Calculated properties

According to DFT (PBEsol), RuGaF6 (R-3) has a volume of 12 Å³/atom.

At the DFT (LDA) level, C12H12N2Se2 (P-1) (pressure: 3 GPa) shows a volume of 9 Å³/atom.

At the DFT (LDA) level, Ni1 Ru1 W2 (P4/mmm) shows a volume of 13 Å³/atom.

According to DFT (r2SCAN), La2Fe2CoPtB4 (C222) (+1.5% uniaxial strain along [001]) has a volume of 14 Å³/atom.

According to PBE+U, F2 Fe1 Mn1 O2 (Pmc21) has a volume of 11 Å³/atom.

According to MACE-MPA-0 (machine-learned potential), ordered In0.6Al0.4P (R-3m) has a volume of 19 Å³/atom.

At the DFT (PBEsol) level, Hg4 Se1 Te4 Zn1 (Imm2) shows a volume of 32 Å³/atom.

In the lab, C2N4O4S3 (C2/c) at ambient pressure shows a volume of 15.61 Å³/atom (293 K, diffraction). According to HSE06+D3(BJ), C2N4O4S3 (C2/c) (at 1.5 GPa) has a volume of 14 Å³/atom.

At the rev-vdW-DF2 level, As1 F1 H6 Si1 (R3m) shows a volume of 15 Å³/atom.

At the MACE-MPA-0 (machine-learned potential) level, HfNi7 (P-6m2) shows a volume of 12 Å³/atom.

According to r²SCAN+rVV10, Cu1 O7 Sc4 (C2/m) has a volume of 11 Å³/atom.

According to LDA+U, O6 Sn1 Sr2 Zr1 (Fm-3m) has a volume of 13 Å³/atom.

At the SevenNet-0+D3(BJ) (machine-learned potential) level, Al4 C1 I6 O1 (R3m) shows a volume of 35 Å³/atom.

According to DFT (r2SCAN), As1 C2 Se1 Ti4 (P-6m2) has a volume of 13 Å³/atom.

According to CHGNet 0.3.0 (machine-learned potential), N2 Ni1 O1 Sr3 (P4/mmm) (+1.5% (001) biaxial strain) has a volume of 19 Å³/atom.

At the DFT (PBEsol) level, In6GaN7 (R3) (+1.2% uniaxial strain along [1-100]) shows a volume of 15 Å³/atom.